Calculated properties

HSE06 gives KCuO (space group I4/mmm) (+1.5% biaxial strain in the (001) plane) a volume of 20.5 Å³ per atom. Experiment gives unstrained KCuO (I4/mmm) a volume of 19.82 Å³/atom (diffraction). HSE06 gives orthorhombic GeO2 (space group Pna21, no. 33) (ε_[100] = +1%, uniaxial) a computed band gap of 5.65 eV. Experimentally, unstrained GeO2 (rutile, P42/mnm) has a band gap of 4.68 eV. PBEsol gives tetragonal K2Na2OSe (space group P4mm, no. 99) (+0.8% biaxial strain parallel to (100)) (remark: without LO-TO splitting) a highest zone-center phonon of 249 cm⁻¹. r2SCAN predicts that cubic SrMgTi2O6 (space group Fm-3m, no. 225) has a formation energy of -3.10 eV per atom. LDA predicts that monoclinic K2CdBr2Cl2 (space group C2/m, no. 12) (-2.25% biaxial strain parallel to (001)) has a lowest optical phonon at the zone centre (negative if imaginary) of 62.33 cm⁻¹. PBEsol gives hexagonal Zr3Ti3Ge2As (space group P-62m, no. 189) (+1% biaxial strain parallel to (0001)) a density of states within about 0.2 eV of the Fermi level of 0.379 states/eV per atom, an energy relative to the unstrained cell of 2.416 meV/atom and a mean in-plane stress, positive in tension of 2.323 GPa. PET-OMAD-S (machine-learned potential) gives orthorhombic Ba3PdAs4 (space group Immm, no. 71) a formation energy of -0.89 eV per atom. WC gives SrPb2Bi (space group P4/mmm) a density of states within about 0.2 eV of the Fermi level of 0.572 states/eV per atom. LDA gives triclinic W2Al2S5O3 (space group P1, no. 1) (remark: doubtful: it includes the strain energy of another functional's geometry) a formation energy of -1.40 eV per atom. PBEsol predicts that trigonal BaSrCd2Zn2 (space group P-3m1, no. 164) (remark: doubtful) has a density of states within about 0.2 eV of the Fermi level of 0.829 states/eV per atom. PBEsol predicts that tetragonal BaMgSbF (space group P4/nmm, no. 129) (remark: doubtful) has a mean electronic relative permittivity of 7.248 and a long-wavelength refractive index (mean over directions) of 2.692. PBEsol gives MgTiIrIn (space group F-43m) an elastic constant C44 of 80.42 GPa, a Poisson's ratio (Hill average) of 0.366, a longitudinal speed of sound in a polycrystal of 4.619 km/s, a transverse speed of sound in a polycrystal of 2.123 km/s and an elastic Debye temperature of 280.8 K. LDA gives Rb2I2BrCl (space group Cm) (+3.38% shear strain between [001] and [010]) an energy relative to the unstrained cell of 1.740 meV/atom and a shear stress of 0.414 GPa. r2SCAN gives tetragonal Ti2N2O (space group I4/mmm, no. 139) (in the Zr2N2O lattice) a mean distance to the nearest neighbour of 2.038 Å and a mean distance from the Ti site to its 5 nearest neighbours of 2.121 Å. r2SCAN+SOC predicts that monoclinic ordered W0.5Mo0.5Ge2 (space group C2/m, no. 12) has a computed band gap of 0.00 eV. r2SCAN predicts that tetragonal LiO (space group P42/mnm, no. 136) (ε_[100] = -1.6%, uniaxial) has a computed band gap of 3.85 eV. Experimentally, unstrained LiO (P63/mmc) has an optical gap of 3.0 eV (powder, 295 K, UV/Vis diffuse reflectance). r2SCAN gives orthorhombic Sr3PbO4 (space group Amm2, no. 38) (+1.5% biaxial strain parallel to (100)) an energy relative to the unstrained cell of 3.933 meV/atom and a mean in-plane stress, positive in tension of 2.322 GPa. HSE06+D3 gives monoclinic TeSe2 (space group C2, no. 5) (+1.6% strain along the [010] axis, no transverse cell relaxation) a mean distance to the nearest neighbour of 2.441 Å, a shortest distance from Se to its first shell of neighbours of 2.381 Å and a longest distance from Se to its first shell of neighbours of 2.560 Å. PBEsol+DMFT predicts that delafossite PdCoO2 (space group R-3m) (+2.4% shear strain between [11-20] and [1-100]) has a largest lasting moment of a d shell in the paramagnet of 0.051 μB, a largest instantaneous moment of a d shell of 1.032 μB and a mass enhancement of the quasiparticles of 1.219. HSE06 predicts that monoclinic Sr2Au4ZnAgAl4 (space group C2/m, no. 12) has a formation energy of -0.52 eV per atom. WC predicts that trigonal ordered Mg0.5Zn0.5S (space group P3m1, no. 156) (biaxially strained by +2.4% in the (0001) plane, cell otherwise fixed) has a computed smallest direct gap of 2.334 eV. r2SCAN+SOC gives orthorhombic CuBiZrS4 (space group Imma, no. 74) a volume of 22.3 Å³ per atom. r2SCAN gives Zr2InS (space group R3m) a density of states within about 0.2 eV of the Fermi level of 0.508 states/eV per atom, a mean Fermi velocity of 4.160 10⁵ m/s, a Drude plasma energy (mean over directions) of 3.562 eV, a Drude plasma energy (in the basal plane) of 4.080 eV, a Drude plasma energy (along c) of 2.184 eV and a resistivity times mean free path, ρλ (mean over directions) of 17.05 10⁻¹⁶ Ω m². HSE12s gives trigonal Zr3S2Se4 (space group P-3m1, no. 164) a computed band gap of 0.94 eV.